Calculated properties

We ran hybrid DFT (HSE06) on ordered In0.75Ga0.25N (space group #156) (uniaxial strain ε = -1.6% along [0001]) and found that its calculated band gap is 0.93 eV.
When Mg6ZnO7 (space group #166) (uniaxial strain ε = -1.6% along [0001]) is calculated with DFT-PBE, the hole mass (harmonic mean over directions) is 2.286 m_e, the energy relative to the unstrained cell is 2.510 meV/atom and the uniaxial stress, positive in tension is -4.920 GPa.
When BaSrZrTiO6 (space group #47) is calculated with hybrid DFT (HSE06), the calculated band gap is 3.68 eV.
When ScAlO3 (space group #12) (biaxially strained by +0.8% in the (001) plane) is calculated with MACE-MPA-0 (machine-learned potential), the volume is 11.7 Å³/atom. Experimentally, unstrained ScAlO3 (Pnma) has a volume of 9.30 Å³/atom (283 K, diffraction).